Within MACE-MPA-0 (machine-learned potential), Rb2In2PbSn (space group P4mm) is found to have a minimum optical phonon frequency ω_min at the Γ point (imaginary modes negative) of 41.35 cm-1.
Ti4WIn3 (space group P4/mmm) was studied in MACE-MPA-0 (machine-learned potential), where its Hill-averaged shear modulus G_H equals 48.80 GPa, its VRH Young's modulus equals 128.1 GPa, its elastic stiffness constant C11 equals 172.2 GPa, its elastic stiffness constant C12 equals 90.45 GPa, its elastic stiffness constant C13 equals 95.31 GPa and its elastic stiffness constant C33 equals 127.1 GPa.
antimony pentachloride (SbCl5) (space group P63/mmc) (under an applied pressure of 1.5 GPa) was studied in r2SCAN+D4 (remark: doubtful), where its harmonic average of the effective mass of holes over crystal directions equals 3.228 m0.
Within PBEsol, La2NiCuGe4 (space group Amm2) is found to have a DOS near E_F (about ±0.2 eV) of 0.350 states/eV per atom.
NbW2S5Se (space group P3m1) was studied in r2SCAN+rVV10, where its DOS near E_F (about ±0.2 eV) equals 0.445 states/eV per atom.
Ir4CuPt3 (space group Fmm2) was studied in PBEsol, where its DOS near E_F (about ±0.2 eV) equals 1.237 states/eV per atom.
Ta3Cr5 (space group Cmmm) (+3% uniaxial deformation along [010], cell otherwise fixed) was studied in r²SCAN, where its DOS near E_F (about ±0.2 eV) equals 0.721 states/eV per atom, its strain-induced change in total energy equals 12.11 meV/atom and its uniaxial stress (tension positive) equals 9.153 GPa.
Within PBEsol, WFe2Pt (space group I-4m2) (remark: without LO-TO splitting) is found to have an ω_max(Γ) of 255 cm-1.
BaMnWO6 (space group P312) was studied in LAK, where its net magnetic moment μ equals 0.3 Bohr magnetons per atom.
When HgO (Imm2) is measured, the volume is 16.13 Å³/atom (diffraction). mercuric oxide (HgO) (space group P63mc) was studied in r²SCAN (remark: doubtful: two programs disagree under PBEsol), where its mean atomic volume equals 18 Å^3/atom.
Within r²SCAN, Au2CuSnTe4 (space group I-42m) is found to have a unit cell dimension a of 6.176 Å, a unit cell dimension c of 12.71 Å, a mass per unit volume of 7.443 g/cm³ and an average nearest-neighbor distance ⟨d_NN⟩ of 2.635 Å.
Within PET-OMat-S (machine-learned potential), ZnV2Se4 (space group C2/m) is found to have a Hill-averaged shear modulus G_H of 25.28 GPa, a VRH Young's modulus of 66.14 GPa, a polycrystalline Poisson's ratio ν (Hill average) of 0.308, a speed of sound (longitudinal, polycrystalline) of 3.883 km/s, a S-wave velocity of the polycrystalline material of 2.044 km/s and an elastic-constant Debye temperature T_D of 255.2 K.
Co4AgCu (space group Amm2) was studied in PET-OMat-S (machine-learned potential), where its minimum optical phonon frequency ω_min at the Γ point (imaginary modes negative) equals 104.3 cm-1.
Within MS-PBEl, Sr2In6Ge (space group P-3m1) is found to have a DOS near E_F (about ±0.2 eV) of 0.475 states/eV per atom.
Within PBEsol, FeMnNi3 (space group Cmcm) is found to have a mean atomic volume of 11 Å^3/atom.
Within r²SCAN, MgLa2ZrO6 (space group R-3) (+1.5% biaxial strain in the (0001) plane, other dimensions held) is found to have a strong optical absorption onset E_onset at 10 μm⁻¹ of 5.101 eV, a reflectance (589 nm) of 13.55 %, a refractive index n (λ = 589 nm) of 2.165, an optical constant k at λ = 589 nm of 0.000, a refractive index n (λ = 193 nm) of 2.403 and an optical constant k at λ = 193 nm of 0.989.